- Co2Fe3 (C2/m): rev-vdW-DF2 total magnetic moment per atom 2.20 μB/atom
- monoclinic TaNb3As4 (No. 5): PET-OMAD-S (machine-learned potential) formation enthalpy -0.71 eV/atom
- tetragonal B2AsSb (No. 115), -2.25% uniaxial strain along [001]: DFT-r2SCAN calculated energy band gap 0.71 eV
- cubic NbRuP (No. 216): DFT-HSE06 (remark: without LO-TO splitting) ω_max(Γ) 297 1/cm
- trigonal ZnHgTe2 (No. 156), -3% biaxial strain in the (11-20) plane: WC total energy per atom referenced to zero strain 11.35 meV atom⁻¹, mean biaxial stress (tension positive) -1.732 GPa
- cubic LiPbSb (No. 216): DFT (LDA) (remark: doubtful: the cell is unstable against strain in DFT) elastic constant C11 38.48 GPa, elastic constant C12 31.55 GPa, elastic constant C44 -7.18 GPa
- triclinic Ag2InAlS2Se2 (No. 1): r²SCAN+SOC harmonic average of the effective mass of holes over crystal directions 0.489 m0
- orthorhombic TaNbBi2 (No. 25): WC (remark: doubtful: it includes the strain energy of another functional's geometry) formation enthalpy 0.36 eV/atom
- Nb5Zn (P-62m), on the lattice of Zr5Zn: DFT-PBEsol (remark: without LO-TO splitting) ω_max(Γ) 141 1/cm
- tetragonal Ga2AlP3 (No. 119), -0.75% biaxial strain in the (001) plane: PET-OMat-S (machine-learned potential) cell volume per atom 20.7 A^3/atom
- triclinic Mo8FeW (No. 2): DFT-HSE06 (remark: not the ground state) formation enthalpy 0.07 eV/atom
- tetragonal ZrMoGe2Sb2 (No. 99): PET-MAD-S 1.6 (machine-learned potential) formation enthalpy -0.33 eV/atom
- HgGa4Bi4Se (R3m): DFT-PBEsol (remark: doubtful: two programs disagree under PBEsol) c-axis lattice thermal conductivity at 300 K 1.777 W m-1 K-1
- rhombohedral ZnTe (zinc telluride) (No. 160): DFT-r2SCAN (remark: without LO-TO splitting) ω_max(Γ) 194 1/cm; vs experimental value: ZnTe (zinc blende, F-43m): highest zone-centre phonon 177 cm⁻¹ (single crystal, 300 K, off-resonance Raman)
- orthorhombic InSbSe3 (No. 36), -1.5% uniaxial strain along [100]: rVV10 cell volume per atom 27.9 A^3/atom
- rhombohedral InGaAl3N5 (No. 160): DFT-r2SCAN cell volume per atom 11.6 A^3/atom